DFT results

crystal	symmetry	method	remark	magnetic moment per atom [μ_B/atom]	experiment
FeLa$_4$Sb$_2$Se$_{10}$	#57	revPBE	in its own antiferromagnetic order	0.00	-
EuKPSe$_4$	#11	optB86b-vdW	-	0.99	-
orthorhombic perovskite NaO$_3$Os	-	PBE0	in its own antiferromagnetic order	0.00	-
Mn$_2$Ta Laves phase	-	HSEsol	in its own antiferromagnetic order	0.00	-
FeB-type manganese monoboride	-	vdW-DF2	-	0.94	saturation moment per atom 0.93 μB (VSM)
perovskite rubidium cobalt trifluoride	-	r²SCAN+rVV10	in its own antiferromagnetic order	0.00	-
TlAgSe2	P-31m	OFR2	-	0.00	-
gillespite I (BaFeO$_{10}$Si$_4$)	-	RPBE	-	0.25	-
Cr5Ge3	I4/mcm	MS2	in its own antiferromagnetic order	0.00	-
A15 IrNb$_3$	-	PBE0	-	0.00	-
EuGeS$_4$Zn	#70	r²SCAN+rVV10	-	0.50	-
Cu3Au-type Pt$_3$Sc	-	optB88-vdW	-	0.00	-
cerium tetraboride	#127	SCAN	in its own antiferromagnetic order	0.00	-
potassium blue bronze (K$_3$Mo$_{10}$O$_{30}$)	-	PBEsol	-	0.00	-
CsCl-type IrSc	-	RPBE	-	0.00	-
alpha-scandium	-	vdW-DF2	-	0.00	-